RbScHf2O6 (space group Amm2), at 7.5 GPa by r²SCANh -> theoretical lowest direct bandgap 5.217 eV
SiGe7 (space group P-43m) by B3PW91 -> theoretical lowest direct bandgap 1.028 eV
YSc3InN5 (space group Imm2), external pressure of 15 GPa by PBEsol -> theoretical lowest direct bandgap 0.700 eV
α-alane (AlH3), external pressure of 4.5 GPa by HSE06@PBE -> theoretical lowest direct bandgap 4.122 eV [expt.: AlH3 (R-3c) at ambient pressure: optical gap 3.72 eV (powder, UV-vis diffuse reflectance absorption edge)]
hexagonal GeSb4Te7 (space group P-3m1) by HSE06@PBE (remark: doubtful: the step to a band edge, which was taken from another method's bands, may not hold here) -> theoretical lowest direct bandgap 0.241 eV
Cd2SSe (space group P3m1) by PBEsol -> theoretical lowest direct bandgap 0.530 eV
Na6SnWO8 (space group P2), -1.2% biaxial strain in the (001) plane by optB88-vdW -> theoretical lowest direct bandgap 2.625 eV
LaYO3 (space group P3m1), +3% axial strain along [11-20] at fixed cross-section by HSE06@PBE -> theoretical lowest direct bandgap 6.207 eV
B1 PbTe, uniaxial strain ε = -1.2% along [001] by PBE0@PBE -> theoretical lowest direct bandgap 1.533 eV [expt.: unstrained PbTe (rocksalt, Fm-3m): smallest direct gap 0.32 eV (300 K, direct)]
In4Se3S (space group R3m), external pressure of 2 GPa by PBE+D3(BJ) -> theoretical lowest direct bandgap 0.313 eV
Sc3AlN4 (space group I4/mmm) by PBEsol -> theoretical lowest direct bandgap 0.315 eV
SnSi5 (space group P3m1) by AM05 (remark: doubtful: the gap is so narrow that the bands may be crossed or inverted) -> theoretical lowest direct bandgap 0.421 eV
MgCdHF3 (space group Cmcm), external pressure of 9 GPa by r2SCAN -> theoretical lowest direct bandgap 5.773 eV
Janus SnSSe (space group P3m1) by PBE0 -> theoretical lowest direct bandgap 2.586 eV
wurtzite AlP (space group P63mc) by PBEsol+D3(BJ) -> theoretical lowest direct bandgap 2.406 eV [expt.: AlP (zincblende, F-43m): smallest direct gap 3.58 eV (300 K)]
LiNbO3 (space group C2/m), (001) in-plane biaxial strain of +1%, no out-of-plane cell relaxation by PBEsol -> theoretical lowest direct bandgap 3.669 eV [expt.: unstrained LiNbO3 (R3c): smallest direct gap 4.12 eV (optical absorption)]
Sb4SeTe5, two-dimensional crystal, +2% equibiaxial in-plane strain by RPBE -> theoretical lowest direct bandgap 0.932 eV
GaAlAsSb (space group P3m1), (0001) in-plane biaxial strain of +1.6% by LDA -> theoretical lowest direct bandgap 0.208 eV
W2MoS3Se3, two-dimensional crystal, +3% equibiaxial in-plane strain by PBE0@PBE -> theoretical lowest direct bandgap 2.492 eV
vacancy-ordered double perovskite Cs2SnCl6 (space group Fm-3m) by HSE06@PBE -> theoretical lowest direct bandgap 3.989 eV [expt.: band gap 3.9 eV (vacancy-ordered double perovskite)]
PbGe2SiO8 (space group Cmmm) by PBE -> theoretical lowest direct bandgap 0.773 eV
Ga5AlP6 (space group R3) by HSE06@PBE -> theoretical lowest direct bandgap 2.275 eV
Bi3AsSeSTe4, two-dimensional crystal by GLLB-SC -> theoretical lowest direct bandgap 1.653 eV
CdZn3Se4 (space group P-43m) by r²SCAN+D3(BJ) -> theoretical lowest direct bandgap 1.635 eV [expt.: CdZn3Se4 (alloy, F-43m): band gap 2.46 eV (film, 15 K, photoluminescence)]